Experiment gives GaNbO6Sr2 (I4/m) a band gap of 3.8 eV (powder, diffuse reflectance). We ran HSE on GaNbO6Sr2 (I4/m) and found that its calculated VBM–CBM gap is 5.05 eV.
We ran r²SCAN on Al2BiSbO8 (Cmmm) (on the lattice of Sc2BiSbO8) (remark: doubtful: two programs disagree under PBEsol) and found that its calculated VBM–CBM gap is 0.00 eV.
When Zr2SSe2Te (Cm) (-1.5% uniaxial strain along [010], other dimensions held) is calculated with DFT-LDA, the calculated VBM–CBM gap is 0.00 eV.
When Al6AsP4Sb (P3m1) is calculated with HSE, the calculated VBM–CBM gap is 0.86 eV.
We ran GW (G0W0 from PBE) on C2Sr (P4_2/mnm) and found that its calculated VBM–CBM gap is 3.85 eV.
When AlSSeSn (Ima2) is calculated with DFT-LDA, the calculated VBM–CBM gap is 0.00 eV.
When InNdOSe2 (P4/nmm) (external pressure of 1.5 GPa) is calculated with r²SCAN, the calculated VBM–CBM gap is 0.00 eV.
Measurements on AgO2Sc (R-3m) find an optical gap of 3.8 eV (powder, diffuse reflectance). We ran HSE on AgO2Sc (P6_3/mmc) and found that its calculated VBM–CBM gap is 3.52 eV.
We ran HSE on In5Sb3Te3 (Pmm2) and found that its calculated VBM–CBM gap is 0.64 eV.
We ran GW (G0W0 from HSE06) on calcite CaCO3 (R-3c) (+0.75% biaxial strain in the (10-10) plane) and found that its calculated VBM–CBM gap is 8.64 eV.
We ran r2SCANh+SOC on Mg4Se3Te (Cm) (-1% uniaxial strain along [010]) and found that its calculated VBM–CBM gap is 2.98 eV.
We ran HSE on CMg2 (Fm-3m) (+3% biaxial (001) strain at constant perpendicular cell length) and found that its calculated VBM–CBM gap is 1.21 eV.
When BaAuInGa2 (Imm2) (on the lattice of BaZnInGa2) is calculated with GGA-PBEsol, the calculated VBM–CBM gap is 0.00 eV.
Experiment gives Si0.5Ge0.5 (alloy, amorphous) an optical gap of 1.43 eV (film, hydrogenated a-Si,Ge:H, about 50 at.% Ge, magnetron sputtered, Tauc plot). When zinc-blende SiGe (F-43m) (+3.6% biaxial strain in the (111) plane, other dimensions held) is calculated with HSE, the calculated VBM–CBM gap is 0.83 eV.
When Al4AsNP2 (P-4m2) (constrained to the Ga4NP2As lattice) is calculated with evGW@r2SCAN, the calculated VBM–CBM gap is 1.97 eV.
We ran r²SCAN on Cd3InLa6 (Pmm2) and found that its calculated VBM–CBM gap is 0.00 eV.